| formula | symmetry | case | theory | result | experiment |
|---|---|---|---|---|---|
| AgZn2GaO4 | I-42m | - | the study of doping limits (r2SCAN, against HSE06's band edges) | n-type dopability limit below the conduction-band minimum (CBM) -0.23 eV; p-type pinning energy relative to the VBM 1.27 eV | - |
| GeAs4Te7 | P-3m1 | - | optB86b-vdW | crystal density 6.33 g/cm3; energy relative to competing phases 1 meV atom⁻¹ | - |
| Zr2Ni2Si3 | Cmcm | compare: mixture | RPBE against the same mixture relaxed again | RPBE energy relative to the mixture of competing phases 40 meV atom⁻¹ | - |
| W2N3 | Cm | He interstitial | DFT (r2SCAN) | interstitial helium binding energy -1.32 eV; ΔV_rel(He_i) 2.7 Å^3; change in total magnetization of the cell upon insertion of one He atom 0.00 Bohr magnetons | - |
| SbS2 | C2/m | - | r2SCAN+D4 | bulk modulus 30 GPa | - |
| La3NbO7 | Cmcm | - | DFT (r2SCAN) | atomic volume 15.0 Å³/atom | volume = 15.01 Å³/atom (diffraction) |
| TiV2O4 | Cmmm | - | r2SCAN+U | atomic volume 11.1 Å³/atom | - |
| A15 Nb3Si | Pm-3n | isolated Zr solute atom | DFT (r2SCAN) | Zr solution enthalpy -0.40 eV; zirconium solution energy E_sol at saturation 0.06 eV; ΔV per Zr atom 8.9 Å^3 | - |